First-principles data

compound, space group, case, method, volume per atom [Å³/atom], measured
HfMo2WN2, P4mm, -, PET-OMat-S (machine-learned potential), 13, -
Pt₂Ni₃Ge₂Si₃, P3m1, -, r2SCAN, 15, -
Hf2TiRuN4, Pmmm, at 2 GPa, LDA, 10, -
BVO₄, I4̄, at 6 GPa, r2SCAN, 11, -
Sn₂GeSi, P4̄m2, -, PBE, 29, -
RbScNb₂O₆, I4̄2m, -, MACE-MPA-0 (machine-learned potential), 13, -
TaNbP2, C2, -, PET-OMat-S (machine-learned potential), 16, -
InAlPAs, R3m, -, PBE, 25, -
CuMg4P3, P-6m2, at 1 GPa, PET-OMat-S (machine-learned potential), 19, -
face-centered cubic palladium, -, -, EAM (force field), 15, volume 14.71 Å³/atom (diffraction)
Y2MnNiPb2, P-4m2, -, RPBE, 24, -
PdPtAu₂, P6̄m2, -, LDA, 16, -